Computed values

Q: What does DFT (PBEsol) give for CoZnAl2 (Cmcm) (remark: without LO-TO splitting)?
A: The highest optical phonon frequency at Γ is 384 cm-1.

Q: What does PET-MAD-S 1.6 (machine-learned potential) give for Zr6Pb2O (#164) (remark: without LO-TO splitting)?
A: The highest optical phonon frequency at Γ is 411 cm-1.

Task: estimate the DFT (PBEsol) result for CoPt2Cu (#123) (remark: without LO-TO splitting).
Answer: highest optical phonon frequency at Γ 258 cm-1

Q: What does PET-OMat-S (machine-learned potential) give for Co4AgCu (#38) (remark: without LO-TO splitting)?
A: The highest optical phonon frequency at Γ is 251 cm-1.

Task: estimate the CHGNet 0.3.0 (machine-learned potential) result for Cd2MnReO6 (#225) (remark: without LO-TO splitting).
Answer: highest optical phonon frequency at Γ 811 cm-1

Task: estimate the PET-OMAD-S (machine-learned potential) result for TaRh4Al5 (P4/mmm) (remark: without LO-TO splitting).
Answer: highest optical phonon frequency at Γ 386 cm-1

Task: estimate the MACE-MPA-0 (machine-learned potential) result for CrVAl (#107) (remark: without LO-TO splitting).
Answer: highest optical phonon frequency at Γ 328 cm-1

Task: estimate the DFT (PBEsol) result for ScF3 (Pm-3m) (-3% uniaxial strain along [110], other dimensions held) (remark: without LO-TO splitting).
Answer: highest optical phonon frequency at Γ 525 cm-1
In experiments on unstrained ScF3 (Pm-3m), the highest zone-centre phonon is 520 cm⁻¹ (powder, infrared absorption band).

Task: estimate the MACE-MPA-0 (machine-learned potential) result for Pb2Cd2HgSe5 (#8) (remark: without LO-TO splitting).
Answer: highest optical phonon frequency at Γ 164 cm-1

Task: estimate the DFT (PBEsol) result for La2Ru4GeSb3 (#115) (remark: without LO-TO splitting).
Answer: highest optical phonon frequency at Γ 254 cm-1

Q: What does PET-MAD-S 1.6+D3(BJ) (machine-learned potential) give for RbKNaSb (P-6m2) (remark: without LO-TO splitting)?
A: The highest optical phonon frequency at Γ is 151 cm-1.

Q: What does DFT (PBEsol) give for Pb2PdO3 (#71) (remark: without LO-TO splitting)?
A: The highest optical phonon frequency at Γ is 585 cm-1.